Calculated properties

We ran PBEsol+DMFT at 600 K with a fixed double counting, paramagnetic on tetragonal La$_2$Co$_2$GaSi (P4mm, No. 99) (double counting: fixed, kelvin: 600) and found that its paramagnet's gap by DMFT is 0.0 eV, its mass enhancement by DMFT is 1.4, its electronic heat capacity coefficient γ by DMFT, per formula unit is 22.0 mJ/(mol K²), its paramagnet's largest lasting local moment along one axis by DMFT is 0.4 μB and its largest instantaneous local moment along one axis by DMFT is 1.47 μB.

When orthorhombic LaIrAs$_2$ (Pnma, No. 62) is calculated with r2SCAN, the net magnetic moment is 0.00 μB per atom.

We ran PBE on tetragonal CuBS$_2$ (P$\bar{4}$m2, No. 115) and found that its density is 4.01 g/cm³ and its cohesive energy is 4.23 eV/atom.

As measured, KAgO (I4/mmm) has a volume of 22.40 Å³/atom (diffraction). When tetragonal KAgO (I4/mmm, No. 139) is calculated with r2SCAN, the volume is 22.0 Å³ per atom.

We ran HSE06 on rhombohedral LiFe$_2$OsO$_6$ (R3, No. 146) and found that its computed band gap is 2.17 eV.

When monoclinic ScUO$_4$ (P2$_1$/c, No. 14) is calculated with HSE06, the computed least direct gap is 3.59 eV.

When ZnMnF4 (I41md) (element: Mn) is calculated with r2SCAN+U (U by linear response), the band gap by r2SCAN with its own U alone is 3.96 eV.

When hexagonal AlTcI$_3$Cl$_4$ (P6$_3$mc, No. 186) is calculated with r2SCAN+rVV10, the volume is 29.4 Å³ per atom.

When CuAsO4 (C2/c) (element: Li) is calculated with r2SCAN, the mean binding energy of Li in the voids is 4.43 eV per atom, the mean voltage on filling with Li is 4.43 V, the swelling on filling with Li is 3.1 %, the Li atoms taken up per formula unit is 1 and the energy above rivals once filled with Li is 4 meV per atom.

We ran r2SCAN on Eu2NiWO6 (I4/m) and found that its computed least direct gap is 0.06 eV.

We ran r2SCAN on KV3Sb5 (P6/mmm) and found that its density is 5.54 g/cm³, its energy above competing phases is -9 meV/atom, its cohesive energy is 3.38 eV/atom and its states at Fermi level is 0.33 per eV per atom.

We ran r2SCAN on tetragonal Na$_2$SrTa$_2$O$_7$ (I4/mmm, No. 139) and found that its formation energy is -2.96 eV per atom.

We ran r2SCAN on LiGaSn (P63mc) and found that its volume is 21.2 Å³ per atom.

We ran r2SCAN on gamma-Li$_3$PS$_4$ and found that its net magnetic moment is 0.00 μB per atom.

We ran PBE on rhombohedral YO (R$\bar{3}$m, No. 166) and found that its density is 4.44 g/cm³, its energy above competing phases is 112 meV/atom, its cohesive energy is 6.52 eV/atom and its states at Fermi level is 0.34 per eV per atom.

When CsK2Bi (Fm-3m) is calculated with evGW0 from PBE, the least direct gap by evGW0 is 1.39 eV.